DFT results

With LDA, we obtain for a neutral Bi monovacancy (site 2 of 2) in Bi4GeTe7 [P-3m1] (36-atom cell) (remark: doubtful: the moment doesn't fit the electron count, so bands are partly filled on this k-mesh) a computed largest energy gap near the Fermi level of 0.443 eV and a computed energy of the lowest unoccupied state relative to the highest occupied state of 0.000 eV. When undoped Bi4GeTe7 (P-3m1) is measured, the band gap is 0.21 eV (powder, temperature dependence of resistivity in the intrinsic region).
Calculations on a (0 0 1)-oriented surface of rutile stannic oxide [P42/mnm] (8.0 Å film) with WC yield a specific surface energy of 2.04 J/m2.
With PBE, we obtain for Cu substituting for Mn in MnRb2S2 [Ibam] (1 in 6) (remark: not the ground state) a substitution energy E_sub of 0.78 eV.
Calculations on CoLaSi [P4/nmm] with LDA yield a density of states N(E) averaged over approximately EF ± 0.2 eV of 0.541 states/eV per atom, a spin polarisation of the electronic states near the Fermi level of 30.46 % and a maximum atom-resolved spin moment of 0.327 μ_B.
With PBEsol, we obtain for N2O3Rb2S3 [Pm] an electron band mass of 1.22 m₀.
Calculations on a neutral Mg vacancy (site 3 of 3) in Mg7Al [P-6m2] (48-atom cell, Al-rich) with PET-OMat-S (machine-learned potential) yield a formation enthalpy of 0.68 eV.
With PBEsol, we obtain for Fe2InSb [P21] (remark: doubtful) a net magnetic moment μ of 0.76 μ_B/atom.
With PET-MAD-S 1.6 (machine-learned potential), we obtain for CsRb3F4 [Pm-3m] a bulk modulus B0 of 28 GPa.
Calculations on a (11-20)-oriented surface of CGe5Si2 [P3m1] (9.4 Å film) with LDA yield an electron affinity (EA) of 4.67 eV.
Calculations on the (11-20) surface of AlBiO3 [R-3] (10.1 Å film) with PBEsol yield an average nearest-neighbour interatomic distance of 1.918 angstrom, a geometric slab thickness excluding atomic radii of 9.284 angstrom and a minimum atomic pair distance r_min of 1.765 angstrom.
Calculations on a (1 0 0)-oriented surface of ordered Hf0.5Ti0.5O2 [C2/m] (12.1 Å film) with HSE06 yield an electron affinity (EA) of 3.74 eV.
Calculations on ordered BiSbSe1.5Te1.5 [C2/m] with PET-MAD-S 1.6+D3(BJ) (machine-learned potential) yield a formation enthalpy of -0.29 eV/atom.
Calculations on Al2LaPb2 [P-3m1] with PBE yield a bulk modulus B0 of 45 GPa.
Calculations on Cu2Sb2Sr [Cmme] with PBE yield a density of states N(E) averaged over approximately EF ± 0.4 eV of 0.283 states/eV per atom.
With PBE, we obtain for delta′-dititanium nitride a volume of 12.8 A^3/atom. When it is measured, the volume is 12.58 Å³/atom (diffraction).
Calculations on O substituting for C in rock-salt hafnium monocarbide [Fm-3m] (1 in 16) with PBE yield a density of states N(E) averaged over approximately EF ± 0.4 eV of 0.165 states/eV per atom.
Calculations on InGaAlAs3 [Imm2] with TPSS yield a direction-averaged hole mass mh (harmonic mean) of 0.086 m₀.
Calculations on a (11-20)-oriented surface of 2H-Si0.5Ge0.5 (7.9 Å film, hydrogen-capped) with PBEsol yield an E_vac − E_VBM of 4.77 eV.
With PBEsol, we obtain for a two-dimensional crystal of CrOBr (chromium oxybromide) a maximum atom-resolved spin moment of 2.377 μ_B.
Calculations on a two-dimensional crystal of In6SSe2Te3 with PBEsol yield a formation enthalpy of -0.37 eV/atom.
Calculations on Ga2AlN3 [P3m1] with HSE06@PBE yield a computed largest energy gap near the Fermi level of 3.439 eV and a computed energy of the lowest unoccupied state relative to the highest occupied state of 3.439 eV. When Ga2AlN3 (alloy, P63mc) is measured, the band gap is 4.09 eV (film, photoluminescence peak).
With PBE, we obtain for a neutral K monovacancy in AuKNa2O2 [Pnnm] (24-atom cell) (remark: doubtful) a net spin magnetisation per cell of 1 μ_B.
With PBEsol, we obtain for a neutral Fe-on-Ni antisite in Fe2Ni [Immm] (27-atom cell) a density of states N(E) averaged over approximately EF ± 0.4 eV of 1.074 states/eV per atom, a spin polarisation of the electronic states near the Fermi level of -28.04 % and a maximum atom-resolved spin moment of 2.562 μ_B.
With PBE, we obtain for F substituting for O (site 2 of 4) in ordered Hf0.25Ti0.75O2 [P2/m] (6.25% F) a net spin magnetisation per cell of 1 μ_B and a maximum atom-resolved spin moment of 0.283 μ_B.